Simulation summary

According to PET-MAD-S 1.6 (machine-learned potential), Ga₄Ru₃ in C2/m (-0.5% (100) biaxial strain) has a volume of 16.2 Å³/atom.
According to DFT-r2SCAN, V₆Na₃N₁₁ in P4bm (ε_[100] = -1%, uniaxial) has a volume of 13.8 Å³/atom.
According to DFT-r2SCAN, GaSc₂N₃ in P6̄m2 has a volume of 12.6 Å³/atom.
According to DFT-PBEsol, β-LiAl in Fd-3m has a volume of 15.7 Å³/atom.
At the PBEsol+D3 level, zinc-blende boron monophosphide in F4̄3m shows a volume of 11.7 Å³/atom. In experiments on it, the volume is 11.77 Å³/atom (diffraction).
At the r2SCAN+rVV10 level, SiGe in Pmm2 shows a volume of 21.3 Å³/atom.
According to DFT (LDA), rock-salt hafnium(III) nitride (-3% (001) biaxial strain) has a volume of 10.6 Å³/atom. In experiments on unstrained HfN (Fm-3m), the volume is 11.53 Å³/atom (diffraction).
At the rev-vdW-DF2 level, lithium fluoride in I4/mmm shows a volume of 10.4 Å³/atom. In experiments on LiF (Fm-3m), the volume is 8.17 Å³/atom (diffraction).
At the GFN1-xTB (tight binding) level, GeSi7 in Amm2 (-0.5% uniaxial strain along [001]) shows a volume of 22.2 Å³/atom.
At the DFT-PBEsol level, Sr2ZrNbO6 in P4/mmm shows a volume of 13.5 Å³/atom.
According to DFT-PBE, B1 aluminium arsenide (+3% (001) biaxial strain) has a volume of 19.6 Å³/atom. In the lab, unstrained AlAs (F-43m) shows a volume of 22.67 Å³/atom (diffraction).
At the DFT-PBE level, B2NP in R3m (-0.75% biaxial strain in the (0001) plane) shows a volume of 8.8 Å³/atom.